| Crystal | Symmetry | Method | Result | measured |
|---|---|---|---|---|
| V2AlC (vanadium aluminum carbide) | R3m | DFT (r2SCAN) | plasma energy 4.2 eV; root mean square Fermi speed 0.34 ×10⁶ m/s; states of both spins at Fermi level 0.68 per eV per atom; electron phonon coupling lambda 0.39; transport electron phonon coupling 0.41; phonon energy below which half of the transport coupling lies 33 meV | - |
| Ni2AuGe4 | R-3m | PBEsol + spin-orbit coupling | plasma energy 5.7 eV; root mean square Fermi speed 0.75 ×10⁶ m/s; states of both spins at Fermi level 0.35 per eV per atom; electron phonon coupling lambda 0.39; transport electron phonon coupling 0.40; phonon energy below which half of the transport coupling lies 13 meV | - |
| CaPd2P2 | I4/mmm | DFT (r2SCAN) | plasma energy 5.1 eV; root mean square Fermi speed 0.69 ×10⁶ m/s; states of both spins at Fermi level 0.35 per eV per atom; electron phonon coupling lambda 0.47; transport electron phonon coupling 0.48; phonon energy below which half of the transport coupling lies 12 meV | electron–phonon coupling constant 0.46 (single crystal, by McMillan's formula) |
| SmCuSb2 | P4/nmm | DFT (r2SCAN) | plasma energy (a) 6.0 eV; plasma energy (c) 2.0 eV | - |
| Hf4C3N | Pm-3m | PBEsol + spin-orbit coupling | plasma energy 5.0 eV; root mean square Fermi speed 0.78 ×10⁶ m/s; states of both spins at Fermi level 0.18 per eV per atom; electron phonon coupling lambda 0.33; transport electron phonon coupling 0.39; phonon energy below which half of the transport coupling lies 59 meV | - |
| Sr2Pd3P3 | Immm | DFT (r2SCAN) | plasma energy 3.1 eV; root mean square Fermi speed 0.53 ×10⁶ m/s; states of both spins at Fermi level 0.25 per eV per atom; electron phonon coupling lambda 0.39; transport electron phonon coupling 0.46; phonon energy below which half of the transport coupling lies 11 meV | - |
| shandite-type Pd3Tl2S2 | - | PBEsol + spin-orbit coupling | plasma energy 2.6 eV; root mean square Fermi speed 0.35 ×10⁶ m/s; coupling weighted logarithmic mean phonon energy 9.6 meV; coupling weighted root mean square phonon energy 16 meV; lambda times mean square phonon energy 94 meV²; phonon energy below which half of lambda lies 9.1 meV | - |
| MnPd2Au | P4/mmm | DFT (PBEsol) | plasma energy (carriers by spin, majority) 4.6 eV; states at Fermi level (carriers by spin, majority) 0.20 per eV per atom; electron phonon coupling lambda (carriers by spin, majority) 0.11; transport electron phonon coupling (carriers by spin, majority) 0.09; plasma energy (carriers by spin, minority) 2.3 eV; states at Fermi level (carriers by spin, minority) 0.12 per eV per atom | - |